Q: What does r2SCAN meta-GGA give for orthorhombic Hf$_2$Zr$_3$Ir$_3$N in Cmcm?
A: The total magnetic moment per atom is 0.0 μB per atom.

Task: estimate the r²SCAN+rVV10 result for trigonal BS in P-3m1.
Answer: highest hole effective mass in any crystal direction 1.94 m_e, energy separation to the next band at the valence band maximum 1.74 eV, minimum energy separation to the next conduction band for states near the CBM 0.45 eV and minimum energy spacing between the highest and second-highest valence bands near the band edge 1.64 eV
When BS (R-3m) is measured, the hole mass is 0.93 m_e (in the basal plane, 295 K, micro-ARPES).